Within PET-MAD-S 1.6 (machine-learned potential), the neutral point defect v_La (18-fold site) in LaPdNi3B (P6/mmm) (vs. pure elements, 36 atoms/cell) is found to have a formation energy of 2.96 eV.
Within DFT (r2SCAN), the neutral point defect v_Sn in La4Sn3 (I-43d) (28-atom simulation cell) is found to have a mean outward shift of the defect site's first shell of neighbours of 0.064 Å and a largest shift of a host atom of 0.141 Å.
Within DFT (LDA), a substitutional vanadium impurity at the tin site in ζ′-Au5Sn (site fraction 1/4) (remark: doubtful: it includes the strain energy of another functional's geometry) is found to have a substitution energy of 1.08 eV.
Within hybrid DFT (HSE06), the neutral point defect P_S in UPS (P4/nmm) (vs. pure elements, 24 atoms/cell) (remark: doubtful: it includes the strain energy of another functional's geometry) is found to have a formation energy of 1.26 eV.
The neutral point defect v_Hf (13-fold site) in Hf6IrSb2 (P31m) (27-atom simulation cell) was studied in DFT (r2SCAN), where its density of states within about 0.4 eV of the Fermi level equals 0.709 states/eV per atom.
Within r2SCAN+D3(BJ)-ATM, a two-dimensional crystal of La2GeI2 (R-3m) (layer count 3) (remark: doubtful) is found to have a hole mass (harmonic mean over directions) of 0.433 m_e.
Within DFT (r2SCAN), a (110)-oriented surface of IrRhZnGa (F-43m) (4.2 Å thin film) is found to have a computed band gap of 0.00 eV.
Within MACE-MPA-0 (machine-learned potential), Sc2TiRu3Si3 (Amm2) is found to have a lowest optical phonon at the zone centre (negative if imaginary) of 120.4 cm⁻¹.
Within DFT (PBEsol), the (110) surface of MnCo3Ga4 (P4/mmm) (5.9 Å film) (remark: doubtful: the cells may be in different spin or electronic states, so their differences needn't come from the stated change) is found to have a net magnetic moment of 0.42 μB per atom.
Rb2Zn3S4 (Ibam) was studied in hybrid DFT (HSE06), where its computed widest gap near the Fermi level equals 3.737 eV and its computed gap between filled and empty levels equals 3.737 eV.
Within MACE-MPA-0 (machine-learned potential), the (100) surface of SrMg2O3 (Immm) (6.7 Å film) is found to have a surface energy of 1.17 J/m².
Within DFT (PBEsol), the point defect Hf_Sc in ScPt2Zn3 (P6/mmm) (site fraction 1/6) is found to have a density of states within about 0.4 eV of the Fermi level of 0.478 states/eV per atom.
A (100)-cut slab of Zr4PtCu (thickness ≈ 10 Å, Ti substituted for the outermost Zr) was studied in DFT (PBEsol), where its work function equals 3.70 eV.
In experiments on TlCl (Fm-3m), a = 6.3 Å (film). TlCl (Fm-3m) was studied in DFT (r2SCAN), where its lattice constant a equals 6.430 Å.
A (10-10)-oriented surface of KRhTe2 (P-3m1) (14.1 Å thin film) was studied in HSE03+SOC, where its computed smallest direct gap equals 0.932 eV.
Within OFR2, the neutral point defect v_Sn in SnMoSe4 (Cm) (36-atom simulation cell) is found to have a density of states within about 0.4 eV of the Fermi level of 0.507 states/eV per atom.
Within PET-MAD-S 1.6 (machine-learned potential), MgCdHg4Zn2Te8 (Cm) is found to have a transverse speed of sound in a polycrystal of 1.374 km/s and an elastic Debye temperature of 142.9 K.
A (010)-oriented surface of B4P2AsSb (Cm) (6.7 Å thin film) was studied in hybrid DFT (HSE06), where its surface energy equals 1.57 J/m².
Within OFR2, Zr2WTi2C5 (R-3m) is found to have a density of states within about 0.4 eV of the Fermi level of 0.243 states/eV per atom.
Within DFT (r2SCAN), the (010) surface of PbCdSn2Te4 (C2/m) (8.8 Å film) is found to have a surface energy of 0.20 J/m².
LaPt4 (I4/mmm) was studied in DFT (PBEsol), where its formation energy equals -0.47 eV per atom.
Within PBEsol+DMFT, Zr4Fe2As3 (Amm2) is found to have a largest lasting moment of a d shell in the paramagnet of 1.525 μB, a largest instantaneous moment of a d shell of 2.171 μB and a mass enhancement of the quasiparticles of 3.720.
The point defect Ru_Si in SiN2 (Pa-3) (12.5% Ru-doped) was studied in HSE12, where its computed widest gap near the Fermi level equals 2.963 eV, its computed gap between filled and empty levels equals 2.030 eV, its net spin moment of the cell equals 2 μB and its largest spin moment on one atom equals 1.634 μB.
La4Co2PdAuC2 (I4/mmm) was studied in DFT (PBEsol) (remark: doubtful: the cell and its end members may not have kept one structure), where its energy of mixing from La2CoPdC and La2CoAuC in the P4/mmm structure equals -0.092 meV/atom.